## calcium metavanadate (C2/m, #12), geometry optimized with r2SCAN
an optimally tuned hybrid results
calculated band gap Eg: 5.23 eV

## niobium(V) fluoride (C2/m, #12)
r²SCAN results
calculated smallest direct gap: 5.54 eV

## dilithium hexafluorozirconate (P-31m, #162)
MS2 results
remark: without LO-TO splitting
highest optical phonon frequency at Γ: 578 1/cm

## CaTe2O5 (P21/c)
HSE06+D3 results
remark: of the electrons alone, at long wavelengths
optical index n: 1.87
birefringence Δn: 0.149

## neodymium hexaboride (Pm-3m, #221)
r²SCAN+D4 results
elastic stiffness c33: 494 GPa
elastic stiffness c44: 75.9 GPa
elastic stiffness c66: 75.9 GPa
experimental value: C44 59 GPa (single crystal, 200 K, ultrasonic)

## BaFeF4 (Cmc21, #36)
BLYP results
ion-clamped dielectric constant: 2.68

## Ruddlesden-Popper distrontium titanate (I4/mmm, #139)
HSE results
unit cell dimension a: 3.882 Å
lattice constant c: 12.550 Å
experimental value: a = 3.884, c = 12.589 Å (295 K, powder XRD)

## caesium tin iodide (Pnma, #62)
r²SCAN+rVV10 results
remark: it relaxed far from the starting structure
calculated band gap Eg: 0.81 eV

## demicheleite-(Br) (BiSBr) (Pnma)
revPBE results
remark: it relaxed far from the starting structure
formation energy: -0.53 eV per atom
experimental value: formation enthalpy -168.2 kJ/mol (powder, 298 K, decomposition pressure measurements)

## CsCeCdSe3 (Cmcm, #63)
r²SCAN+D4 results
spin moment of cerium: 1.02 μ_B

## spinel silver orthomolybdate
HSE results
calculated smallest direct gap: 3.65 eV
experimental value: optical gap 3.38 eV (the highest of five samples, the lowest being 3.30 eV, at an unstated temperature, by diffuse reflectance, on a powder)

## Rb2Cu2TiS4 (P42/mcm, #132)
vdW-DF-cx results
formation energy: -1.12 eV per atom